rutile RuO2 by BLYP -> E_f -1.1 eV/atom [experimental value: formation enthalpy = -305 kJ/mol]
Ta4AlC3 MAX phase by revTPSS -> elastic stiffness coefficient c33 437 GPa, elastic stiffness coefficient c44 153 GPa, elastic stiffness coefficient c66 170 GPa
ZnTe (F-43m) by r2SCAN (remark: of the electrons alone, at long wavelengths) -> refractive index n 2.80, optical birefringence 0.000 [experimental value: refractive index = 3.01 (cubic, point group -43m, single crystal, at 616 nm)]
NaClO3 (P2_13) by r²SCAN0 (remark: of the electrons alone, at long wavelengths) -> refractive index n 1.49, optical birefringence 0.000 [experimental value: refractive index = 1.5151 (G0_3, at 589 nm)]
V2AlC MAX phase by vdW-DF2 -> unit-cell parameter a 2.955 Å, cell parameter along the c axis 13.246 Å [experimental value: a = 2.91, c = 13.14 Å (powder, XRD)]
zinc-blende ZnSe by HSEsol -> orientation-averaged shear modulus G 30.4 GPa, polycrystalline Young's modulus E 79.4 GPa, isotropic Poisson's ratio 0.305, elastic stiffness coefficient c11 93.3 GPa, elastic stiffness coefficient c12 55.1 GPa, elastic stiffness coefficient c13 55.1 GPa [experimental value: shear modulus = 29.1 GPa, Young's modulus = 70.3 GPa, Poisson's ratio = 0.29, C11 = 85.9 GPa (298 K), C12 = 48.8 GPa (cubic ZnS structure)]
defect chalcopyrite HgGa2S4 by optB86b-vdW -> computed minimum vertical gap between the valence and conduction bands 1.55 eV [experimental value: smallest direct gap = 2.84 eV]
Zn2MoO4(SeO3) (P2_1) by r2SCAN -> cohesive energy 4.42 eV/atom